Simulation summary

Formula; Symmetry; Functional; Band gap E_g including spin-orbit coupling (r2SCAN) [eV]; experiment
KAgY2F8; Pmmm; r2SCAN + spin-orbit coupling; 3.78; -
Nb3O7F; Cmmm; r2SCAN + spin-orbit coupling; 2.06; band gap = 3.39 eV (powder, UV-Vis diffuse reflectance)
YTaO4 (yttrium orthotantalate); Cmc21; r2SCAN + spin-orbit coupling; 4.08; YTaO4 (P2/c): band gap = 5.1 eV (powder, absorption edge and luminescence excitation)
Cs4SrPb3F12; Im-3m; r2SCAN + spin-orbit coupling; 2.99; -
Rb2HgCdF6; Fm-3m; r2SCAN + spin-orbit coupling; 2.26; -
GaS; R-3m; r2SCAN + spin-orbit coupling; 1.99; GaS (3-layer polytype, R-3m): band gap = 2.55 eV (film, room-temperature photoluminescence)
Rh(SH)S; R3m; r2SCAN + spin-orbit coupling; 1.27; -
C14H14O2Se2; P-1; r2SCAN + spin-orbit coupling; 2.56; -